First-principles data

CaNiN in P4$_2$/mmc, #131 | r2SCAN | average volume per atom: 15 Å3/atom; vs experiment: volume 14.98 Å³/atom (diffraction)
AgInTeSe in P1, #1 | LDA | average volume per atom: 24 Å3/atom
HfV$_3$Ga$_2$N$_2$ in P3m1, #156 | SevenNet-0 (machine-learned potential) | average volume per atom: 13 Å3/atom
B1 InN, +0.5% strain applied along the [111] axis | HISS | average volume per atom: 12 Å3/atom; vs experiment: unstrained InN (P63mc): volume 15.39 Å³/atom (diffraction)
Ag2AuAsSe4 in I-4 | SevenNet-0 (machine-learned potential) | average volume per atom: 27 Å3/atom
HfBe$_2$ in P6/mmm, #191 | r²SCAN+SOC | average volume per atom: 13 Å3/atom
Ba2IBr3 in P-4m2 | r²SCAN+D3(BJ) | average volume per atom: 40 Å3/atom
Rb$_2$TlI$_3$ in Immm, #71, -1.5% biaxial strain parallel to (001) | PET-OMat-S (machine-learned potential) | average volume per atom: 49 Å3/atom
Al2STeSe in Cc | MACE-MPA-0 (machine-learned potential) | average volume per atom: 27 Å3/atom
Pd$_2$GaAl$_2$ in P-3m1, #164 | HSE06 | average volume per atom: 16 Å3/atom
AgCuSc$_2$Se$_4$ in I-42m, #121 | AM05 | average volume per atom: 25 Å3/atom
B33 NiTi in Cmcm, #63 | TM | average volume per atom: 13 Å3/atom; vs experiment: NiTi (P21/m): volume 13.68 Å³/atom (diffraction)
Ir$_3$Ni$_3$Ge$_2$Si in P-62m, #189 | r2SCAN | average volume per atom: 13 Å3/atom
D022 TaNi$_3$, +1.2% biaxial strain parallel to (100) | PET-OMat-S (machine-learned potential) | average volume per atom: 12 Å3/atom; vs experiment: unstrained TaNi3 (I4/mmm): volume 12.26 Å³/atom (diffraction)
Ca2Pd2CoNiP4 in C222 | PET-OMat-S (machine-learned potential) | average volume per atom: 16 Å3/atom
NiZnSi in Imma, #74 | r2SCAN | average volume per atom: 14 Å3/atom